Computed values

Formula  Space group  System  Functional  Remark  Result  experiment
HgPb2Sn2Te5  #44  -  PET-OMAD-S (machine-learned potential)  -  formation energy -0.27 eV per atom  -
delta′-dititanium nitride  -  (001) plane strained biaxially by -1%  hybrid DFT (HSE06)  without LO-TO splitting  highest zone-center phonon frequency 671 cm⁻¹  -
MgCd4Se5  I-4m2  -  DFT (LDA)  -  hole mass (harmonic mean over directions) 0.188 m_e  -
HfGeO4  Cmmm  +2% biaxial strain in the (001) plane  vdW-DF-cx  -  volume 11.3 Å³ per atom  unstrained HfGeO4 (I41/a): volume = 10.34 Å³/atom (diffraction)
ordered Ba0.5Sr0.5CaOTe  #156  -  DFT (r2SCAN)  -  mean electron effective mass 0.38 electron masses  -
V2WSi2  #127  -  MACE-MPA-0 (machine-learned potential)  -  formation energy -0.44 eV per atom  -
Y6Co4NiPd  #139  +2.4% strain applied along the [100] axis  DFT (r2SCAN)  -  lattice constant c 20.27 Å; density 6.467 g/cm³; mean distance to the nearest neighbour 2.912 Å; shortest distance from Pd to its first shell of neighbours 2.954 Å; longest distance from Pd to its first shell of neighbours 3.012 Å; mean transverse strain -0.591 %  -
Al2In2PAsSb2  Cm  -  DFT (r2SCAN)  -  formation energy -0.33 eV per atom  -
ZrHf2O6  Cm  -  DFT (r2SCAN)  -  theoretical band gap 4.49 eV  -
ordered Ta0.5Nb1.5Rh2In  #38  -  PET-OMat-S (machine-learned potential)  -  volume 17.3 Å³ per atom  -
MoRhNi  #194  -  DFT (r2SCAN)  -  net magnetic moment 0.36 μB per atom  -
Nb2Rh  #140  -  BEEF-vdW  -  formation energy -0.24 eV per atom  -
LaIn2O4I  P4/mmm  -  AM05  -  volume 18.6 Å³ per atom  -
Ag4TiTe4  #121  (110) plane strained biaxially by -1.5%  DFT (PBEsol)  doubtful  mean electronic relative permittivity 11.29; long-wavelength refractive index (mean over directions) 3.360  -
TiSiC2  #186  (10-10) plane strained biaxially by -3%  rMS-RPBEl  -  volume 11.4 Å³ per atom  -
Cs2RbKCl4  P2/m  -  r2SCAN+D3(BJ)  -  mean electron effective mass 0.43 electron masses  -
silicon(IV) fluoride  #217  at a pressure of 8 GPa  r2SCAN+D3(BJ)  doubtful  lowest optical phonon at the zone centre (negative if imaginary) 230.9 cm⁻¹  -
ordered ScMg0.25Zn0.75Sn  #44  -  hybrid DFT (HSE06)  -  volume 20.5 Å³ per atom  -
molybdenum diphosphide  #36  (100) plane strained biaxially by +2%  DFT (PBEsol)  -  lowest optical phonon at the zone centre (negative if imaginary) 208.1 cm⁻¹  -
Ga2S2Te  I41md  -1.5% uniaxial strain along [100]  DFT (PBEsol)  -  lowest optical phonon at the zone centre (negative if imaginary) 47.47 cm⁻¹; mean electronic relative permittivity 6.882; long-wavelength refractive index (mean over directions) 2.623  -
La2YTi  #47  cell parameters taken from La2YSc  DFT (r2SCAN)  -  mean distance to the nearest neighbour 3.440 Å; mean distance from the Ti site to its 12 nearest neighbours 3.535 Å  -
NaRa2O6Br  #225  (001) plane strained biaxially by -0.5%  PET-MAD-S 1.6+D3(BJ) (machine-learned potential)  without LO-TO splitting  highest zone-center phonon frequency 681 cm⁻¹  -
ordered In0.4Ga0.6As0.6P0.4  #160  -  N12  -  volume 23.5 Å³ per atom  -
In3BN3P  #156  -  optB88-vdW  -  volume 15.4 Å³ per atom  -
BaScGaTe4  P-42m  -  DFT (r2SCAN)  -  volume 37.3 Å³ per atom  -
InGe2NbO8  #119  -  DFT (PBEsol)  -  long-wavelength refractive index (mean over directions) 2.235; birefringence (extraordinary less ordinary index) 0.131  -
InPS2Se2  #1  -  DFT (PBEsol)  -  static dielectric constant 10.7  -
Ba2CaTaS6  #12  -  hybrid DFT (HSE06)  -  theoretical band gap 0.00 eV  -
Ba2ZnAl7  #115  -  SevenNet-0 (machine-learned potential)  -  elastic constant C44 11.22 GPa; Poisson's ratio (Hill average) 0.377; longitudinal speed of sound in a polycrystal 3.999 km/s; transverse speed of sound in a polycrystal 1.780 km/s; elastic Debye temperature 208.1 K  -
ordered W0.5Mo0.5S1.5Se0.5  #156  +3.6% axial strain along [0001] at fixed cross-section  PBEsol+DMFT  -  largest lasting moment of a d shell in the paramagnet 0.037 μB; largest instantaneous moment of a d shell 1.729 μB  -
Mg2ZnO3  Cc  +2.4% biaxial strain in the (001) plane  DFT (r2SCAN)  -  volume 12.2 Å³ per atom  -
ordered Zn2AsI0.5Br0.5  #82  (100) plane strained biaxially by -0.8%  DFT (PBEsol)  -  volume 25.3 Å³ per atom  -